How well do first-principles methods describe pseudowollastonite (CaSiO3) (C2/c)?

### Volume
| source | value | notes |
|---|---|---|
| lab | 13.28 Å³/atom | diffraction |
| PBE0 | 13.3 Å³/atom | calculated |
| r2SCAN | 13.2 Å³/atom | calculated |